Simulation summary

Q: What does SG4 give for the (110) facet of half-Heusler GeIrTa (6.3 Å thick layer)?
A: The computed bandgap energy is 0.00 eV.
In experiments on bulk GeIrTa (cubic half-Heusler (LiAlSi-type), F-43m), the band gap is 1.64 eV (ceramic, 300 K, UV-vis diffuse reflectance).